NiMo2O7 (P-1) | HSE06 | max. atomic moment: 1.70 μ_B | net magnetization: 0.00 T | FM stabilisation energy against the most favourable competing order: -6 meV per magnetic atom
CuNiO2 (R-3m) | r2SCAN | max. atomic moment: 1.08 μ_B | net magnetization: 0.28 T | magnitude of the spin polarisation P at the Fermi energy: 100 % | FM stabilisation energy against the most favourable competing order: 26 meV per magnetic atom
TlCa4GdTh3Br23 (Pm) | r2SCAN+rVV10 (remark: the magnetic order is undecided) | max. atomic moment: 7.07 μ_B | net magnetization: 0.10 T | FM stabilisation energy against the most favourable competing order: -3 meV per magnetic atom
Gd3LuTi4O14 (R-3m) | r2SCAN (remark: the magnetic order is undecided) | max. atomic moment: 6.83 μ_B | net magnetization: 0.31 T | FM stabilisation energy against the most favourable competing order: -2 meV per magnetic atom
KGdO2 (R-3m) | r2SCAN+rVV10 | max. atomic moment: 6.86 μ_B | net magnetization: 0.00 T | FM stabilisation energy against the most favourable competing order: -4 meV per magnetic atom
Cu2O3 (R-3c) | r2SCAN+U | max. atomic moment: 0.88 μ_B | net magnetization: 0.00 T | FM stabilisation energy against the most favourable competing order: -99 meV per magnetic atom
FeIn2CrO6 (Ibca) | HSE06 | max. atomic moment: 4.03 μ_B | net magnetization: 0.00 T | FM stabilisation energy against the most favourable competing order: -17 meV per magnetic atom
LiMnPO4 (Cmcm) | r2SCAN | max. atomic moment: 4.20 μ_B | net magnetization: 0.00 T | FM stabilisation energy against the most favourable competing order: -23 meV per magnetic atom; vs expt.: LiMnPO4 (olivine, Pnma): ordered moment = 4.29 μB (for Mn)
Sc2VO5 (Cmcm) | HSE06 | max. atomic moment: 0.77 μ_B | net magnetization: 0.00 T | FM stabilisation energy against the most favourable competing order: -6 meV per magnetic atom
Ni2TiSi2O8 (P-1) | r2SCAN+U | max. atomic moment: 1.71 μ_B | net magnetization: 0.00 T | FM stabilisation energy against the most favourable competing order: -3 meV per magnetic atom
Mn6Fe4Ge3Si3 (P-62m) | r2SCAN | max. atomic moment: 3.34 μ_B | net magnetization: 1.55 T | magnitude of the spin polarisation P at the Fermi energy: 35 % | FM stabilisation energy against the most favourable competing order: 23.8 meV per magnetic atom
Sr2GdOsO6 (C2/m) | r2SCAN | max. atomic moment: 6.82 μ_B | net magnetization: 0.00 T | FM stabilisation energy against the most favourable competing order: -41 meV per magnetic atom
LiZn5Ti12O30 (Cm) | r2SCAN (remark: the magnetic order is undecided) | max. atomic moment: 0.51 μ_B | net magnetization: 0.02 T | FM stabilisation energy against the most favourable competing order: 0.0 meV per magnetic atom
Nb10O23 (C2/m) | r2SCAN | max. atomic moment: 0.14 μ_B | net magnetization: 0.03 T | magnitude of the spin polarisation P at the Fermi energy: 11 %
ABW-type CsFeSiO4 | r2SCAN+U | max. atomic moment: 3.80 μ_B | net magnetization: 0.00 T | FM stabilisation energy against the most favourable competing order: -14 meV per magnetic atom
Zr30Ag5In12Ga (I422) | PBEsol (remark: the magnetic order is undecided) | max. atomic moment: 0.21 μ_B | net magnetization: 0.09 T | magnitude of the spin polarisation P at the Fermi energy: 15 % | FM stabilisation energy against the most favourable competing order: 1 meV per magnetic atom